Calculated properties

compound  symmetry  functional  result  measured
barium indium ruthenium oxide BaIn2RuO6  No. 2  r2SCAN  maximum atomic magnetic moment μ_max 1.15 μB; magnetisation μ0M 0.00 T; energy of the lowest non-ferromagnetic order relative to the ferromagnetic state -32 meV per magnetic atom  -
caesium iodate  No. 11  r2SCANh  volume per atom 23.6 Å^3/atom  CsIO3 (R3m): volume = 20.37 Å³/atom (296 K, diffraction)
V7Si4Se18  C2/m  r2SCAN+rVV10  formation energy from the elements -0.79 eV per atom  -
lanthanum silver ruthenium oxide LaAgRuO4  No. 2  r2SCAN  ρ 6.50 g/cm³; signed distance to the hull of all other phases (positive above) 127 meV atom⁻¹; E_coh 5.32 eV per atom  -
Ba2GeO3  Pnma  r2SCAN  ρ 5.65 g/cm³; signed distance to the hull of all other phases (positive above) 0 meV atom⁻¹; E_coh 5.27 eV per atom  -
silver iron fluoride AgFeF5  No. 15  UppASD on a fit to orders in HSE06  AFM transition temperature T_N (as used in spin dynamics) 601 K; maximum spin-wave frequency at room temperature 42.9 THz; magnon linewidth at the top of the spin-wave spectrum (300 K) 3.3 THz  -
post-aragonite calcium carbonate  No. 59  r2SCAN  ρ 3.16 g/cm³; signed distance to the hull of all other phases (positive above) 139 meV atom⁻¹; E_coh 5.94 eV per atom  CaCO3 (R-3c): density = 2.7102 g/cm³ (293 K), cohesive energy = 2849.3 kJ/mol (298 K, enthalpy of atomisation at 298.15 K)
MgMn2Te3  P63/mcm  HSE06  theoretical direct band gap 1.46 eV; theoretical energy gap including spin-orbit interaction 1.07 eV  -
silver zinc antimonide Ag2ZnSb  No. 62  r2SCAN+rVV10  formation energy from the elements 0.07 eV per atom  -
vanadium gallium antimonide V5GaSb2  No. 140  r2SCAN  maximum atomic magnetic moment μ_max 1.95 μB; magnetisation μ0M 0.00 T; energy of the lowest non-ferromagnetic order relative to the ferromagnetic state -118 meV per magnetic atom  -
Co6PtAl intermetallic  No. 166  r2SCAN  ρ 9.92 g/cm³; signed distance to the hull of all other phases (positive above) 130 meV atom⁻¹; E_coh 4.85 eV per atom; density of states at the Fermi level 0.62 per eV per atom  -
gold(II) fluoride  No. 71  r2SCAN  magnetic moment 0.00 μ_B/atom  -